Computed values

Compound & Symmetry & Case & Functional & Remark & Highest zone-center phonon [cm⁻¹] & measured \\
\hline
rock-salt CaO & Fm$\bar{3}$m & -0.8% uniaxial strain along [110] & r2SCAN meta-GGA & without LO-TO splitting & 292 & unstrained CaO (Fm-3m): highest zone-centre phonon = 295 cm⁻¹ (infrared dielectric response) \\
WMnFeAl & F$\bar{4}$3m & - & HSE06 hybrid DFT & without LO-TO splitting & 367 & - \\
Zn2TiSe2S2 & Fmm2 & - & PET-OMat-S (machine-learned potential) & without LO-TO splitting & 399 & - \\
CsLiSe & P42/mmc & - & r2SCAN meta-GGA & without LO-TO splitting & 190 & - \\
Mg2BeHgZn2Te6 & C2 & +6.75% shear strain between [100] and [010] & r2SCAN meta-GGA & without LO-TO splitting & 433 & - \\
LaAgSi & I41md & +2.4% biaxial strain in the (001) plane & DFT (PBEsol) & without LO-TO splitting & 294 & - \\
Cd3Hg2Zn3S8 & P3m1 & -1% biaxial strain in the (0001) plane & Stillinger-Weber (force field) & without LO-TO splitting & 451 & - \\
AuIn3As2Te2 & P-4m2 & at 2 GPa & DFT (PBEsol) & without LO-TO splitting & 219 & - \\
CsLi$_5$Bi$_2$ & P3m1 & - & PET-OMat-S+D3(BJ) (machine-learned potential) & without LO-TO splitting & 443 & - \\
Hf5Mg & P4/mmm & - & r2SCAN meta-GGA & without LO-TO splitting & 227 & - \\
MgI$_2$ & R$\bar{3}$m & - & HSE06+D3 & without LO-TO splitting & 267 & - \\
In$_5$Ga$_2$As$_3$P$_4$ & R3m & - & DFT (PBEsol) & without LO-TO splitting & 350 & - \\